At the r2SCAN meta-GGA level, Zr5GaSn3 (P6_3/mcm) shows a bulk modulus K of 115 GPa.
At the r2SCAN meta-GGA level, CaAg2AlS4 (I-42m) shows a bulk modulus K of 59 GPa.
According to r2SCAN meta-GGA, ScTiTaO6 (P4_2nm) has a bulk modulus K of 209 GPa.
At the r²SCAN+rVV10 level, La2Se2S (Cmc2_1) shows a bulk modulus K of 61 GPa.
At the r2SCAN meta-GGA level, Co3Al2B2 (Cmmm) shows a bulk modulus K of 206 GPa.
At the r2SCAN meta-GGA level, Y2AuSi3 (Fmmm) shows a bulk modulus K of 109 GPa.
At the r2SCAN meta-GGA level, La4PtAgAu2 (R-3m) shows a bulk modulus K of 71 GPa.
At the r2SCAN meta-GGA level, AgPdSe2 (R-3m) shows a bulk modulus K of 87 GPa.
At the r²SCAN+U level, Sr3Fe2TiO9 (P-3m1) shows a bulk modulus K of 169 GPa.
According to r2SCAN meta-GGA, Zr3NiIrPtAl3 (P-6) has a bulk modulus K of 163 GPa.
At the r²SCAN+U level, Mn2O3 (R-3) shows a bulk modulus K of 177 GPa. Measurements on Mn2O3 (Ia-3) find a bulk modulus of 169.1 GPa (powder, synchrotron X-ray diffraction in a diamond anvil cell).
At the r2SCAN meta-GGA level, Ho2Ni2In (Cmmm) shows a bulk modulus K of 87 GPa.
At the r2SCAN meta-GGA level, ordered Hf0.5Ti0.5GeSb (P4mm) shows a bulk modulus K of 108 GPa.
According to r2SCAN meta-GGA, Ca3NiAl3Ge2 (P-62m) has a bulk modulus K of 70 GPa.
At the r²SCAN+rVV10 level, C6H6N9Na3O3 (P-62c) shows a bulk modulus K of 31 GPa.
According to r2SCAN meta-GGA, CoAu2Zn8 (Immm) has a bulk modulus K of 110 GPa.